[PBE] L1₁-ordered CuPt: mean density of states in a window of roughly ±0.2 eV centred on EF = 0.428 states/eV per atom, mean Fermi velocity ⟨vF⟩ = 7.389 10⁵ m/s
[WC] AlB2-type B2Y, (10-10)-plane biaxial strain: +1.5%, cell clamped out of plane: mean density of states in a window of roughly ±0.2 eV centred on EF = 0.337 states/eV per atom, mean Fermi velocity ⟨vF⟩ = 5.980 10⁵ m/s, elastic strain energy = 6.958 meV/atom, average in-plane stress (tensile positive) = 6.268 GPa
[vdW-DF] face-centered cubic Al, +2% [001] uniaxial strain: mean density of states in a window of roughly ±0.2 eV centred on EF = 0.425 states/eV per atom, mean Fermi velocity ⟨vF⟩ = 14.59 10⁵ m/s, unscreened plasma energy averaged over polarisation directions = 12.50 eV, basal-plane Drude plasma energy ħω_p = 12.40 eV, bare c-axis plasma frequency ωp,c = 12.69 eV, (ρλ)_avg over directions = 5.068 10⁻¹⁶ Ω m²; vs expt.: unstrained Al (Fm-3m): plasma energy 14.76 eV (Drude fit to measurements, epsilon infinity taken as 1), plasma energy 12.3 eV (Drude fit to optical data), plasma energy 15.2 eV (from fit of measured dielectric function to free-electron model, optical), product of resistivity and mean free path 7.6 10⁻¹⁶ Ω m² (single crystal, by Fuchs' model, residual resistivity against thickness)
[r2SCAN] B2 AgSc (space group Pm-3m), +2% [001] uniaxial strain: mean density of states in a window of roughly ±0.2 eV centred on EF = 0.718 states/eV per atom, mean Fermi velocity ⟨vF⟩ = 5.159 10⁵ m/s, unscreened plasma energy averaged over polarisation directions = 5.324 eV, basal-plane Drude plasma energy ħω_p = 5.280 eV, bare c-axis plasma frequency ωp,c = 5.410 eV, (ρλ)_avg over directions = 10.09 10⁻¹⁶ Ω m²
[rev-vdW-DF2] CdTi (space group P4/nmm), +3% equibiaxial strain in (001): mean density of states in a window of roughly ±0.2 eV centred on EF = 0.804 states/eV per atom, mean Fermi velocity ⟨vF⟩ = 2.973 10⁵ m/s, average in-plane stress (tensile positive) = 3.190 GPa
[r²SCAN+rVV10] ZrIr2Zn (space group Fm-3m): mean density of states in a window of roughly ±0.2 eV centred on EF = 0.097 states/eV per atom
[r2SCAN] N2TaV (space group Imm2), same cell size and shape as VWN2 (remark: doubtful): mean density of states in a window of roughly ±0.2 eV centred on EF = 0.064 states/eV per atom
[PBE] delta-WN (space group P-6m2): mean density of states in a window of roughly ±0.2 eV centred on EF = 0.522 states/eV per atom, mean Fermi velocity ⟨vF⟩ = 6.948 10⁵ m/s, isotropic shear modulus μ (Hill approximation) = 161.9 GPa, aggregate Young's modulus Y (VRH) = 424.8 GPa, C11 = 637.7 GPa, C12 = 194.8 GPa; vs expt.: WN (phase not stated): Young's modulus 390 GPa (single crystal)